First-principles data

PBEsol run on Ge in No. 166 (remark: doubtful) finished: density of states within about 0.4 eV of the Fermi energy = 0.527 states/eV per atom, maximum zone-centre phonon frequency ω_max of the modelled cell = 180.8 1/cm
PBEsol run on NbHfN2 in No. 187, (3+3) SL finished: density of states within about 0.4 eV of the Fermi energy = 0.309 states/eV per atom
PBEsol run on Pd3NiV8 in No. 12 finished: density of states within about 0.4 eV of the Fermi energy = 1.030 states/eV per atom, Voigt–Reuss–Hill shear modulus = 62.02 GPa, modulus of elasticity (Hill average) = 169.6 GPa, maximum zone-centre phonon frequency ω_max of the modelled cell = 308.6 1/cm, mixing enthalpy with respect to Fmmm V2Pd and Fmmm V2Ni = 6.305 meV/atom, VRH Poisson's ratio = 0.367
r2SCAN+SOC run on TiTa2N3 in No. 194 finished: density of states within about 0.4 eV of the Fermi energy = 0.434 states/eV per atom
PBEsol run on WNb2Al9 in Fmmm finished: density of states within about 0.4 eV of the Fermi energy = 0.343 states/eV per atom, Voigt–Reuss–Hill shear modulus = 100.8 GPa, modulus of elasticity (Hill average) = 243.9 GPa, VRH Poisson's ratio = 0.210, v_L (polycrystal) = 7.055 km s⁻¹, transverse wave speed c_T in a polycrystalline solid = 4.272 km s⁻¹
rVV10 run on SnAs4Se7 in No. 164, lattice parameters set to SnSb4Se7 values finished: density of states within about 0.4 eV of the Fermi energy = 0.313 states/eV per atom
PBEsol run on rock-salt CrN finished: density of states within about 0.4 eV of the Fermi energy = 1.034 states/eV per atom, near-E_F spin polarization = 46.28 %, maximum zone-centre phonon frequency ω_max of the modelled cell = 501.2 1/cm, maximum local spin moment = 1.550 μ_B; vs experimental value: ordered moment = 2.4 μB (for Cr, in the orthorhombic phase below the Néel point, by neutron diffraction)
PBEsol run on AgIr2Cd3 in No. 123 finished: density of states within about 0.4 eV of the Fermi energy = 0.514 states/eV per atom, maximum zone-centre phonon frequency ω_max of the modelled cell = 194.9 1/cm